Simulation summary

According to PBEsol, the (10-10) facet of platinum ditelluride (P-3m1) (14.0 Å film) has a work function φ of 4.85 eV. As measured, PtTe2 (1T, P-3m1) has a work function of 4.65 eV (single crystal, (001) face, ultraviolet photoelectron spectroscopy). At the PBE level, the (001) facet of tin germanide SnGe (Pmma) (12.5 Å film, hydrogen-capped) shows a work function φ of 4.62 eV. At the PBEsol+SOC level, the (110) surface of fcc Ir (Fm-3m) (16.3 Å film) shows a work function φ of 5.04 eV. As measured, it has a work function of 5.42 eV (single crystal, (110) face, recommended value from a review of measurements). At the PBEsol level, the (101) surface of Zr2Si (I4/mcm) (6.2 Å film) shows a work function φ of 3.35 eV.